orthorhombic SiGe in Pmma, at 6 gigapascals
functional: SevenNet-l3i5 (machine-learned potential)
volume: 20.6 A^3/atom

GeSiCSn in Pmm2, at 3 GPa
functional: DFT (PBEsol)
volume: 17.3 A^3/atom

GeSiN2O in Cm, -1% biaxial strain in the (001) plane
functional: PET-OMat-S (machine-learned potential)
remark: without LO-TO splitting
maximum zone-center phonon frequency (no LO-TO splitting): 964 cm⁻¹

zinc-blende ZnS in F-43m
functional: PBEsol+D3
volume: 18.7 A^3/atom
expt.: volume = 19.84 Å³/atom (diffraction)

β-HGaO2
functional: DFT (PBE)
density: 5.176 g/cc
mean NN distance: 1.395 Å
lattice parameter a: 2.999 Å
unit-cell parameter b: 4.400 Å
lattice constant c: 4.996 Å
Ga-site bond length averaged over the 6 nearest neighbours: 2.033 Å
expt.: HGaO2 (phase not stated): density = 5.23 g/cm³ (orthorhombic)

orthorhombic TaNbRu5Co in Immm, under uniaxial strain of +1.5% in the [100] direction
functional: DFT (PBE)
volume: 14.5 A^3/atom

Co3NiSi8 in C2/m, -1% uniaxial strain along [100]
functional: PET-OMat-S (machine-learned potential)
volume: 12.8 A^3/atom

TiTa2NbRu4 in Cmmm, at 8 GPa
functional: DFT (PBE)
volume: 15.2 A^3/atom

trigonal MgCd2SeTe2 in P3m1, under uniaxial strain of -2.4% in the [1-100] direction
functional: HSE06@PBE
computed energy band gap: 1.52 eV

cubic HfPtSi in F-43m
functional: DFT (PBEsol)
CBM effective mass: 1.04 m_0

InGaN2 in Cm, +0.5% uniaxial strain along [010]
functional: PET-OMat-S (machine-learned potential)
E_strain: 0.221 meV atom⁻¹
applied uniaxial stress (σ > 0 for tension): 1.023 GPa

orthorhombic NaFeHf2O6 in Amm2
functional: DFT (r2SCAN)
remark: not the ground state
largest local magnetic moment (spin contribution): 3.688 Bohr magnetons

rhombohedral lutetium orthoaluminate in R-3, keeping the ScAlO3 lattice
functional: DFT (LDA)
remark: doubtful
hole eff. mass (directional harmonic avg.): 1.444 m_0

In2SeS in P-6m2
functional: PBE+D3(BJ)
lowest optical-branch frequency at the BZ center (negative for an imaginary mode): 21.38 cm⁻¹

tetragonal lanthanum orthotantalate in P-4m2, keeping the LuTaO4 lattice
functional: DFT (PBE)
computed energy band gap: 1.62 eV

ZnCd2Se2Te in P3m1
functional: PET-OMAD-S (machine-learned potential)
heat of formation: -0.52 eV/atom

trigonal MgZn3O4 in P3m1
functional: DFT (PBE)
volume: 12.3 A^3/atom

zinc-blende magnesium selenide in F-43m
functional: DFT (r2SCAN)
computed energy band gap: 3.34 eV
expt.: band gap = 4.05 eV (zinc blende, 300 K)

tetragonal BaAu2Se2 in I4/mmm
functional: DFT (LDA)
remark: doubtful
density of states within about 0.2 eV of the Fermi energy: 0.037 states/eV per atom

cubic KFe2S6 in Fd-3m
functional: MACE-MPA-0 (machine-learned potential)
remark: not the ground state; without LO-TO splitting
maximum zone-center phonon frequency (no LO-TO splitting): 359 cm⁻¹

CoAgAl2 in P4/mmm
functional: DFT (PBE)
remark: not the ground state
magnetic moment: 0.15 μB/atom

trigonal Zr2HfCN2 in P3m1, keeping the Ti2HfCN2 lattice
functional: DFT (PBE)
computed energy band gap: 0.00 eV

carbon, sheet, uniaxially strained in-plane by +2.25%, normal to a shortest lattice vector
functional: AIREBO (force field)
E_strain: 12.56 meV atom⁻¹
σ2D (uniaxial, tensile positive): 7.261 N/m

L12 triiron aluminide in Pm-3m, AFM, alternating (111) planes
functional: r2SCAN+rVV10
density of states within about 0.4 eV of the Fermi energy: 0.983 states/eV per atom
largest local magnetic moment (spin contribution): 2.263 Bohr magnetons
expt.: Fe3Al (ordered bcc, Fm-3m): ordered moment = 2.14 μB (for Fe, Fe site with eight Fe neighbours)